Simulation summary

1. Pb2Si2CGe3 [Cmm2]: SOGGA volume per atom 22.3 Å³/atom
2. C4H5BrN2O [P-1], at 1 GPa: r2SCAN+rVV10 volume per atom 10.0 Å³/atom; vs experiment: C4H5BrN2O (P-1) at ambient pressure: volume 11.53 Å³/atom (293 K, diffraction)
3. MgLaNi2Bi2 [P-3m1]: DFT (PBEsol) volume per atom 21.0 Å³/atom
4. Ru12Al2Ge [I4/m]: r2SCAN meta-GGA volume per atom 13.7 Å³/atom
5. Rb3ClBr2 [P-3m1]: SevenNet-l3i5 (machine-learned potential) volume per atom 41.3 Å³/atom
6. magnesium zirconium trioxide (MgZrO3) [R-3c]: MACE-MPA-0 (machine-learned potential) volume per atom 12.5 Å³/atom
7. Mg2Al [Cmcm]: r2SCAN meta-GGA volume per atom 20.0 Å³/atom
8. C2H4O2SSe [Pc], under 4.5 GPa: HSE06+D3(BJ) volume per atom 9.7 Å³/atom; vs experiment: C2H4O2SSe (Pc) at ambient pressure: volume 11.87 Å³/atom (173 K, diffraction)
9. Mg2Al2MnS6 [C2/m]: DFT (PBEsol) volume per atom 17.6 Å³/atom
10. Cu2ZnSnSe2Te2 [C2], uniaxial strain ε = +2.25% along [001]: DFT (PBEsol) volume per atom 25.4 Å³/atom
11. Ba2UCdO6 [Fm-3m]: DFT (PBEsol) volume per atom 15.9 Å³/atom
12. Fe2GaC [P63/mmc]: SevenNet-0 (machine-learned potential) (remark: not the ground state) volume per atom 10.8 Å³/atom